| formula | symmetry | method | remark | result | experiment |
|---|---|---|---|---|---|
| Li2CuNi2O5 | Cm | r2SCAN | - | max. atomic moment 1.44 μB; saturation magnetic polarisation J_s 0.00 T | - |
| Ti2Co4SnSi | R-3m | r2SCAN | - | max. atomic moment 1.21 μB; saturation magnetic polarisation J_s 0.46 T; modulus of the electron spin polarization P(E_F) 100 %; min(E_non-FM) − E_FM 78 meV per magnetic atom | - |
| Li3FeF6 | C2/m | r2SCAN | - | max. atomic moment 4.02 μB; saturation magnetic polarisation J_s 0.00 T; min(E_non-FM) − E_FM -2 meV per magnetic atom | - |
| rubidium tetrachloroferrate(III) | Cmcm | r2SCAN+U | - | max. atomic moment 3.98 μB; saturation magnetic polarisation J_s 0.00 T; min(E_non-FM) − E_FM -156.9 meV per magnetic atom | - |
| RbNi(CN)2Br | I4/mmm | r2SCAN | - | max. atomic moment 1.58 μB; saturation magnetic polarisation J_s 0.00 T; min(E_non-FM) − E_FM -4 meV per magnetic atom | - |
| Sr2MnOsO6 | P4/mnc | r2SCAN+rVV10 | - | max. atomic moment 3.11 μB; saturation magnetic polarisation J_s 0.00 T; modulus of the electron spin polarization P(E_F) 0.0 %; min(E_non-FM) − E_FM -170.3 meV per magnetic atom | - |
| CsMnTe2 | I-4m2 | r2SCAN | - | max. atomic moment 4.18 μB; saturation magnetic polarisation J_s 0.31 T; modulus of the electron spin polarization P(E_F) 100 %; min(E_non-FM) − E_FM 26 meV per magnetic atom | - |
| strontium molybdenum trioxide | P2_1/m | r2SCAN+U | - | max. atomic moment 1.04 μB; saturation magnetic polarisation J_s 0.00 T; min(E_non-FM) − E_FM -100 meV per magnetic atom | - |
| Eu2Y3P4 | R-3m | r2SCAN | the magnetic order is undecided | max. atomic moment 6.79 μB; saturation magnetic polarisation J_s 0.73 T; modulus of the electron spin polarization P(E_F) 82 %; min(E_non-FM) − E_FM 0.0 meV per magnetic atom | - |
| EuIr3P | P4/nmm | r2SCAN | - | max. atomic moment 6.52 μB; saturation magnetic polarisation J_s 0.00 T; modulus of the electron spin polarization P(E_F) 0.0 %; min(E_non-FM) − E_FM -13 meV per magnetic atom | - |
| ThCo4Ni4BeSi4 | I4/mcm | r2SCAN | the magnetic order is undecided | max. atomic moment 0.80 μB; saturation magnetic polarisation J_s 0.21 T; modulus of the electron spin polarization P(E_F) 31 % | - |
| LiMnSi2O6 | C2/c | r2SCAN+U+rVV10 | - | max. atomic moment 3.29 μB; saturation magnetic polarisation J_s 0.00 T; min(E_non-FM) − E_FM -2 meV per magnetic atom | - |
| Tl2Cu3Pd2PtO8 | Pmm2 | r2SCAN+rVV10 | - | max. atomic moment 0.45 μB; saturation magnetic polarisation J_s 0.00 T; modulus of the electron spin polarization P(E_F) 0.0 %; min(E_non-FM) − E_FM -10 meV per magnetic atom | - |
| Ca4FeO5 | I4/mmm | r2SCAN+U | - | max. atomic moment 3.46 μB; saturation magnetic polarisation J_s 0.00 T; min(E_non-FM) − E_FM -25 meV per magnetic atom | - |
| FeVMoO7 | Cc | r2SCAN+U | - | max. atomic moment 3.98 μB; saturation magnetic polarisation J_s 0.00 T; min(E_non-FM) − E_FM -3 meV per magnetic atom | FeVMoO7 (P-1): ordered moment 4 μB (for Fe, at 4 K, by neutron diffraction) |
| GdCuAs2 | I4/mmm | r2SCAN | - | max. atomic moment 7.04 μB; saturation magnetic polarisation J_s 0.00 T; modulus of the electron spin polarization P(E_F) 0.0 %; min(E_non-FM) − E_FM -5 meV per magnetic atom | - |